DFT results

Within r2SCAN meta-GGA, CrZr2S4 in C2/m (remark: metallic, and in good metals electrons carry most of the heat) is found to have an electronic thermal conductivity by Wiedemann Franz at 300 K (PBEsol) of 5.2 W/(m K), a bulk over shear modulus of 1.48, a longitudinal sound speed of 5.42 km/s, a transverse sound speed of 3.23 km/s, a mean sound speed of 3.58 km/s, a Debye temperature of 397 K and a minimum lattice thermal conductivity of 0.92 W/(m K).

V12NiSn3 in Pmmm was studied in r2SCAN meta-GGA, where its formation energy equals -0.10 eV per atom.

Within r2SCAN meta-GGA, Ba2Ag7Zn2 in C2/m is found to have a mean Bader basin volume (Ba) of 28.9 Å³, a mean Bader basin volume (Ag) of 24.1 Å³ and a mean Bader basin volume (Zn) of 18.7 Å³.

Within r2SCAN shifted to the HSE06 gap, LiTlP2O7 in P2_1 is found to have a refractive index at long wavelengths of 1.69, an electronic permittivity of 2.84, a refractive index at 589 nm of 1.71, a birefringence at long wavelengths of 0.044, a birefringence at 589 nm of 0.048 and a Abbe number of 38.

La2Rh3AuGa4 in P-4m2 was studied in r2SCAN meta-GGA, where its colour CIELAB (L*) equals 79, its colour CIELAB (a*) equals -3, its colour CIELAB (b*) equals 1 and its colour CIELAB (C*) equals 4.

C32H28Cu2N4O12 in P-1 was studied in r2SCAN+rVV10, where its hole mass (at 19° from a) equals 10 m_e and its hole mass (at 19° from [1−11]) equals 36 m_e.

BaNb10SiO19 in P6_3 was studied in r2SCAN meta-GGA, where its hole mass (in the ab plane) equals 7.8 m_e and its hole mass (along c) equals 9.1 m_e.

Within r2SCAN+rVV10, C11H9N3 in P-1 is found to have a volume of 9.5 Å³ per atom. Experiment gives it a volume of 10.06 Å³/atom (150 K, diffraction).

Sr3Ag2In in P4/mmm was studied in r2SCAN meta-GGA, where its bulk modulus equals 31 GPa.

YPdGa in P-62m was studied in r2SCAN meta-GGA, where its wavelength (dip in reflectance) equals 410 nm and its reflectance (dip in reflectance) equals 42 %.

Within r2SCAN meta-GGA, Pd12Pt3Cu in P4/mmm is found to have a volume of 14.8 Å³ per atom.

Ba2RhBiN in P4/mmm was studied in r2SCAN+rVV10, where its states at the Fermi level equals 0.39 per eV per atom.

In3Ga4Sn in Pmmn was studied in r2SCAN meta-GGA, where its unscreened plasma energy of free electrons equals 6.51 eV, its least unscreened plasma energy over polarisations equals 5.41 eV, its lowest plasmon equals 12.42 eV, its plasmonic quality −ε1/ε2 at 633 nm equals 1.5, its sunlight absorbed by an opaque piece equals 14 % and its daylight through a 10 nm film equals 11 %.

Within r2SCAN meta-GGA, Nb4AuGaC2 in P-6m2 is found to have a states at the Fermi level per eV per atom of its element (Nb 4d) of 0.58, a states at the Fermi level per eV per atom of its element (Au 5d) of 0.14, a states at the Fermi level per eV per atom of its element (Ga 4s) of 0.004, a states at the Fermi level per eV per atom of its element (Ga 4p) of 0.089 and a states at the Fermi level per eV per atom of its element (C 2p) of 0.045.

Gd2(C3H2O6)3·6H2O in R32 was studied in r2SCAN+rVV10, where its electrons per atom (filled shells, Gd 5d) equals 1.1, its band centre from the valence band top (filled shells, Gd 5d) equals -4.02 eV, its electrons per atom (filled shells, Gd 4f) equals 7.0, its band centre from the valence band top (filled shells, Gd 4f) equals -2.45 eV, its electrons per atom (filled shells, H 1s) equals 0.4 and its band centre from the valence band top (filled shells, H 1s) equals -7.10 eV.

Ra2YbSbO6 in Fm-3m was studied in r2SCAN meta-GGA, where its field gradient Vzz (Ra) equals -0.147 ×10²¹ V/m², its field gradient's asymmetry (Ra) equals 0.02, its field gradient Vzz (Sb) equals -0.084 ×10²¹ V/m², its field gradient's asymmetry (Sb) equals 0.10, its quadrupole coupling size (Sb) equals 1.10 MHz and its highest NQR line (Sb) equals 0.331 MHz.

Within r2SCAN+U, NaCa2CeO4 in I4/mmm is found to have an electron density of states mass of 1.3 m_e, an effective density of conduction states at 300 K of 3.8e+19 per cm³, a distance to the next conduction band of its spin of 0.00 eV, a hole density of states mass of 28 m_e, an effective density of valence states at 300 K of 3.8e+21 per cm³ and a distance to the next valence band of its spin of 2.91 eV.

NaPb2OsO6 in P2_1/c was studied in r2SCAN meta-GGA, where its magnetic moment equals 0.10 μB per atom.

Within r2SCAN meta-GGA, HoCuAs2 in P4/nmm is found to have a reflectance (450 nm) of 39 %, a reflectance (550 nm) of 43 %, a reflectance (633 nm) of 49 % and a reflectance (650 nm) of 49 %.

Within r2SCAN meta-GGA, V6ZnAl in Amm2 is found to have a states at the Fermi level of 0.74 per eV per atom.

Within r2SCAN+rVV10, SrYAuTe3 in Pnma is found to have a nearest neighbours (Au–Te) of 2.69 Å, a nearest neighbours (Y–Te) of 3.10 Å and a nearest neighbours (Sr–Te) of 3.37 Å.

Within r2SCAN meta-GGA, ScNbSnC in P6_3mc is found to have a formation energy of -0.68 eV per atom.

VMo2S4 in C2/c was studied in HSE06 hybrid DFT, where its computed band gap equals 1.12 eV.

SrSiO3 in P-1 was studied in r2SCAN meta-GGA, where its bulk over shear modulus equals 2.04, its longitudinal sound speed equals 5.63 km/s, its transverse sound speed equals 3.06 km/s, its mean sound speed equals 3.42 km/s, its Debye temperature equals 421 K and its minimum lattice thermal conductivity equals 1.1 W/(m K).

Within r2SCAN+U shifted to the HSE06 gap, Ba3BiFe2O8 in P-3m1 is found to have a refractive index at 589 nm (across c) of 2.58 and a refractive index at 589 nm (along c) of 2.64.

Within r2SCAN meta-GGA, ScMg3Pt4 in Pmma is found to have an electrons per atom (filled shells, Sc 3d) of 1.9, a band centre from the Fermi level (filled shells, Sc 3d) of -3.10 eV, an electrons per atom (filled shells, Pt 5d) of 9.3 and a band centre from the Fermi level (filled shells, Pt 5d) of -3.43 eV.

Within r2SCAN+rVV10 shifted to the HSE06 gap, RbTaOBr2Cl2 in C2 is found to have an onset of direct absorption at 1 per μm of 3.57 eV, a computed onset above band gap of 0.18 eV, an onset of direct absorption at 10 per μm of 3.76 eV, a direct absorption at 589 nm of 0.00 per μm and an efficiency of an ideal solar cell 0.5 μm thick by direct absorption of 1.1 %.

Ti2IrPdGa2 in P-6m2 was studied in r2SCAN meta-GGA, where its nearest neighbours (Ir–Ga) equals 2.53 Å, its nearest neighbours (Pd–Ga) equals 2.53 Å and its nearest neighbours (Ti–Ti) equals 2.57 Å.

Within r2SCAN meta-GGA, ZnRhTeO6 in P-31c is found to have a field gradient Vzz (Zn) of -0.41 ×10²¹ V/m², a field gradient's asymmetry (Zn) of 0.06, a quadrupole coupling size (Zn) of 1.21 MHz, a highest NQR line (Zn) of 0.362 MHz, a field gradient Vzz (Rh) of 6.50 ×10²¹ V/m² and a field gradient's asymmetry (Rh) of 0.00.

Within r2SCAN+rVV10, Ba2Sr2Bi2O in I4/mmm is found to have a mean Bader basin volume (Ba) of 31.1 Å³, a mean Bader basin volume (Sr) of 19.6 Å³, a mean Bader basin volume (Bi) of 58.2 Å³ and a mean Bader basin volume (O) of 18.0 Å³.

Within r2SCAN meta-GGA, Nb3Fe in P21/m is found to have a magnetisation of 0.060 T and a spin polarisation at Fermi level of 0.0 %.

Within HSE06 hybrid DFT, Ce2AgBr8 in C2/m is found to have a computed least direct gap of 0.74 eV.